Computed values

At the MACE-MPA-0+D3(BJ) (machine-learned potential) level, Ga6P5Sb (space group Cm) shows a formation enthalpy of -0.22 eV/atom.
According to PBEsol, ordered ZrIn<sub>0.5</sub>Al<sub>0.5</sub> (1 0 0) (space group I4/mmm, No. 139) (thickness t = 8.6 Å) has a density of states N(E) averaged over approximately E<sub>F</sub> ± 0.2 eV of 0.932 states/eV per atom.
At the LDA level, Cu<sub>2</sub>Mg<sub>2</sub>Sc (space group P-1, No. 2) shows an atomic volume of 17.6 A^3/atom.
According to SCAN+rVV10, Pt at the Ni position in MgNi<sub>2</sub>P<sub>2</sub> (space group I4/mmm, No. 139) (1 of 10 replaced) has a density of states N(E) averaged over approximately E<sub>F</sub> ± 0.4 eV of 0.396 states/eV per atom.
According to WC, Al<sub>6</sub>RuSi<sub>2</sub> (10-10) (space group P-62m, No. 189) (thickness t = 17.5 Å) has a density of states N(E) averaged over approximately E<sub>F</sub> ± 0.2 eV of 0.241 states/eV per atom.
At the SevenNet-l3i5 (machine-learned potential) level, Nb<sub>2</sub>Se<sub>3</sub>Ta (space group R32, No. 155) shows an atomic volume of 18.6 A^3/atom.
According to r²SCAN+rVV10, pyrochlore Ir<sub>2</sub>Lu<sub>2</sub>O<sub>7</sub> has a density of states N(E) averaged over approximately E<sub>F</sub> ± 0.4 eV of 0.436 states/eV per atom.
At the LAK level, C1b AuMnSb shows a density of states N(E) averaged over approximately E<sub>F</sub> ± 0.4 eV of 0.258 states/eV per atom, a spin polarization near E<sub>F</sub> of -20.12 % and a maximum local spin moment of 4.422 Bohr magnetons. Measurements on AuMnSb (F-43m) find an ordered moment of 4.2 μB (for Mn).
According to r2SCAN, ordered Sr<sub>1.75</sub>Ca<sub>0.25</sub>Sb<sub>0.5</sub>As<sub>0.5</sub> (space group Imma, No. 74) (long dopant–dopant distance) has a minimum Ca–Ca separation of 6.432 angstrom.
According to optB88-vdW, the neutral Ge vacancy in ordered Sn<sub>0.5</sub>Si<sub>1.5</sub>GeC (space group C2, No. 5) (32-atom supercell, referenced to the pure elements) (remark: doubtful: it includes the strain energy of another functional's geometry) has a formation enthalpy of 1.76 eV.
According to r²SCAN+SOC, P at the C position (site 4 of 5) in C<sub>5</sub>NbSi<sub>3</sub>W (space group P3m1, No. 156) (1 of 20 replaced) has a density of states N(E) averaged over approximately E<sub>F</sub> ± 0.4 eV of 0.323 states/eV per atom.
According to SOGGA, L12 CuPd<sub>3</sub> (remark: doubtful) has an avg. Fermi velocity v<sub>F</sub> of 3.262 10⁵ m/s.